DFT results

crystal  symmetry  case  experiment  functional  remark  result
SnHgSe2  Pmmn  -  -  DFT (r2SCAN)  -  density of states within about 0.2 eV of the Fermi energy 0.035 states/eV per atom
ordered Ba0.5Sr0.5SeO3  R-3  +1.5% uniaxial strain along [1-100]  -  r2SCANh  -  computed bandgap 5.5 eV
Zr2CO  R-3m  on the lattice of Zr2CN  -  DFT (LDA)  -  density of states within about 0.2 eV of the Fermi energy 0.293 states/eV per atom; ⟨vF⟩ 7.167 10⁵ m/s
chalcopyrite magnesium silicon diphosphide  -  -2% uniaxial strain along [110]  unstrained MgSiP2 (I-42d): volume = 20.65 Å³/atom (diffraction)  DFT (r2SCAN)  -  average volume per atom 21 Å³ per atom
La3BiO6  R-3  -  -  SevenNet-l3i5 (machine-learned potential)  -  average volume per atom 18 Å³ per atom
ordered ZnS0.5Te0.5  R3m  +3.6% shear strain between [0001] and [1-100]  -  DFT-PBEsol  -  elastic strain energy 2.272 meV atom⁻¹; shear stress σs 0.871 GPa
ordered Ta1.5Nb2.5Au  Amm2  -  -  PET-OMat-S (machine-learned potential)  -  enthalpy of formation -0.1 eV atom⁻¹
scheelite-type hafnium(IV) silicate  -  +2.4% biaxial strain in the (110) plane  -  MACE-MPA-0 (machine-learned potential)  -  elastic strain energy 12.92 meV atom⁻¹; ⟨σ∥⟩ (tension positive) 8.370 GPa
KCuO  I4/mmm  -  volume = 19.82 Å³/atom (diffraction)  SevenNet-l3i5 (machine-learned potential)  -  average volume per atom 20 Å³ per atom
Zr5NbC2N4  Amm2  -  -  MACE-MPA-0 (machine-learned potential)  -  VRH shear modulus G 86.16 GPa; modulus of elasticity (Hill average) 227.5 GPa; Poisson's ratio νH in the Hill approximation 0.320; longitudinal sound velocity vl (polycrystalline) 7.058 km/s; polycrystalline transverse sound velocity 3.630 km/s; Debye temperature from elastic wave velocities 510.6 K
CuSn2  Fm-3m  -  -  M06-SX  doubtful  density of states within about 0.2 eV of the Fermi energy 0.414 states/eV per atom; ⟨vF⟩ 13.26 10⁵ m/s
ordered Cd0.25Hg0.25Zn0.5Se  Cm  -2% uniaxial strain along [100]  -  DFT (r2SCAN)  -  elastic strain energy 1.796 meV atom⁻¹; uniaxial stress (tension positive) -1.101 GPa
H4SnNBr3  R3  -  -  DFT-PBEsol  -  hole conductivity effective mass (directional harmonic mean) 0.233 m₀; VRH shear modulus G 5.31 GPa; modulus of elasticity (Hill average) 14.24 GPa; elastic stiffness coefficient c11 26.15 GPa; elastic stiffness coefficient c12 16.91 GPa
NaBaAgGeSe4  I-4  -  -  DFT (r2SCAN)  -  computed lowest direct bandgap 1.443 eV
GaPOS3  P1  -2.4% uniaxial strain along [001]  -  vdW-DF  -  elastic strain energy 1.020 meV atom⁻¹; uniaxial stress (tension positive) -0.607 GPa
copper(I) arsenide (Cu3As)  Pm-3m  -  -  hybrid DFT (HSE06)  -  largest normal-mode wavenumber at the simulation cell's Brillouin-zone center 319.8 cm-1